[GW (G₀W₀@r²SCAN)] Ga6P4SbAs in C222, No. 21, neutral antisite As on the Ga sublattice (AsGa) (next to 4 P), simulation box of 48 atoms: calculated widest gap near the Fermi level = 0.738 eV, calculated gap between filled and empty levels = 0.738 eV
[DFT-r2SCAN] BaPtGe3 in I4mm, No. 107, Fe-for-Pt substitution (FePt), on 1 of 5 sublattice sites: lattice constant a = 4.562 Å, lattice constant c = 10.26 Å, mean distance from the doped site to its 5 nearest neighbours = 2.374 Å, change in volume per atom = -1.444 %
[TASK] InTe in C2/m, No. 12, neutral antisite Te on the In sublattice (TeIn) (site 3 of 3), simulation box of 36 atoms: calculated widest gap near the Fermi level = 0.741 eV, calculated gap between filled and empty levels = 0.000 eV; vs experiment: undoped InTe (I4/mcm): band gap 0.22 eV (polycrystal, optical absorption)
[r²SCAN+rVV10] La2Cr2C3 in C2/m, No. 12, Cu-for-Cr substitution (CuCr), on 1 of 8 sublattice sites: density of states within about 0.4 eV of the Fermi level = 0.625 states/eV per atom
[DFT-HSE06] Cs5Br3I2 in C2/m, No. 12, Se-for-I substitution (SeI), on 1 of 6 sublattice sites: lattice constant a = 19.08 Å, lattice constant b = 5.151 Å, lattice constant c = 13.69 Å, mean distance from the doped site to its 7 nearest neighbours = 3.983 Å, change in volume per atom = -0.897 %
[sX-LDA] YAlN2 in Pna21, No. 33, (010) slab, 10.5-Å-thick slab: calculated band gap = 2.7 eV
[EV93] Zr5Sn4 in P63/mcm, Pb substituting for Sn (8-fold site), 12.5% Pb: density of states within about 0.4 eV of the Fermi level = 0.603 states/eV per atom
[DFT-r2SCAN] SrWO4 in C2/c, No. 15, Re-for-W substitution (ReW), on 1 of 4 sublattice sites: net spin moment of the cell = 1 μB, largest spin moment on one atom = 0.412 μB